First-principles data

According to HSE06, a sheet of CrOCl (+2.4% biaxial strain in its plane) has a net spin moment of 1.0 μB per atom. According to LAK, MgCo6P4 [P-6m2] (-1% uniaxial strain along [0001]) has a V/N of 11 Å³ per atom. Experimentally, unstrained MgCo6P4 (P-6m2) has a volume of 11.62 Å³/atom (diffraction).